DFT results

According to HSE06@PBE, the (10-10) surface of wurtzite CdS (space group P63mc) (7.3 Å film) has a computed E_gap of 2.46 eV. As measured, bulk CdS (wurtzite, P63mc) has a band gap of 2.5 eV (bulk).
At the HSE level, a two-dimensional structure of rhombohedral Sn2MoS6 (space group R-3, rhombohedral) (2-layer stack) shows a computed E_gap of 0.00 eV.
According to HSE, a two-dimensional structure of hexagonal SiC (space group P-6m2, hexagonal) (layer count 1) has a computed E_gap of 3.35 eV. Experimentally, bulk SiC (4H, P63mc) has a band gap of 3.25 eV (300 K).
According to revPBE, A15 SnTa3 has a computed E_gap of 0.00 eV. In the lab, it shows a band gap of 0 eV (A15, a metal, no gap).
According to WC, a sheet of alpha-PtO2 (space group P-3m1) (2 layers) has a computed E_gap of 1.45 eV. As measured, PtO2 (P-3m1) has a band gap of 1.3 eV (film, optical).
At the PBE0@PBE level, a film, in (110) orientation, of Ca2SrF6 (approx. thickness: 10 Å, orientation: {111} (parent cubic basis), substitution: Cl for outermost F) shows a computed E_gap of 7.58 eV.
According to GGA-PBEsol, ZrTi (space group P-3m1) has a computed E_gap of 0.00 eV.
At the DFT-LDA level, tetragonal Au2Y3(100) (space group P4/mbm, tetragonal) (thickness t = 4.0 Å) shows a computed E_gap of 0.00 eV.
According to GGA-PBE, monoclinic Y3LaO6(010) (space group Cm, monoclinic) (thickness t = 5.5 Å) has a computed E_gap of 2.48 eV.
According to r2SCAN+rVV10, monoclinic HgZnCd2Mg2O6 (space group Cm, monoclinic) has a computed E_gap of 0.51 eV.
At the r²SCAN level, rock salt NaH shows a computed E_gap of 4.40 eV.
According to GGA-PBE, orthorhombic W3GeSi5(010) (space group Imm2, orthorhombic) (thickness t = 19.5 Å) has a computed E_gap of 0.00 eV.
At the vdW-DF-C09 level, orthorhombic GaIn2P2As(010) (space group Imm2, orthorhombic) (thickness t = 18.4 Å) shows a computed E_gap of 0.88 eV.
At the r²SCAN level, cubic Ag2O (space group Pn-3m, cubic) shows a computed E_gap of 0.24 eV. In experiments on it, the band gap is 1.2 eV (approximate value).
At the GW (G0W0@PBEsol) level, tetragonal MgCaSe2 (space group P4/mmm, tetragonal) shows a computed E_gap of 2.22 eV.
At the PBE+D3 level, monoclinic AgAu4(001) (space group C2/m, monoclinic) (thickness t = 6.1 Å) shows a computed E_gap of 0.00 eV.
At the HSEsol level, the (110) surface plane of anatase (TiO2) (thickness t = 6.7 Å) shows a computed E_gap of 3.68 eV. Experimentally, bulk TiO2 (I41/amd) has an optical gap of 3.2 eV (the edge, not the first allowed direct transition, at room temperature, by optical absorption).
According to HSE06@PBE, trigonal ordered Ga0.5Al0.5As0.5Sb0.5(11-20) (space group P3m1, trigonal) (thickness t = 8.3 Å) has a computed E_gap of 1.52 eV.
At the HSEsol level, trigonal CeOS (space group P3m1, trigonal) shows a computed E_gap of 0.88 eV.
According to DFT-LDA, the (100) surface of BaNi2P2 (space group I4/mmm) (7.9 Å film) has a computed E_gap of 0.00 eV. Experiment gives bulk BaNi2P2 (122 type, I4/mmm) a band gap of 0 eV (a metal, no gap).
According to revPBE, the (001) surface of rock-salt MgSe (space group Fm-3m) (13.6 Å film) has a computed E_gap of 1.88 eV. When bulk MgSe (zincblende, F-43m) is measured, the band gap is 4.0 eV.
According to GGA-PBE, α-Ga2O3(0001) (thickness t = 9.1 Å) has a computed E_gap of 2.66 eV. When bulk Ga2O3 (α, corundum, R-3c) is measured, the band gap is 5.1 eV.
According to HSE06@PBE, the (10-11) surface of C (space group R-3) (10.3 Å film, hydrogen-capped) has a computed E_gap of 3.80 eV. Experimentally, bulk C (diamond, Fd-3m) has a band gap of 5.4 eV (298 K).
According to HSE06@PBE, a sheet of CdBr2 has a computed E_gap of 4.42 eV.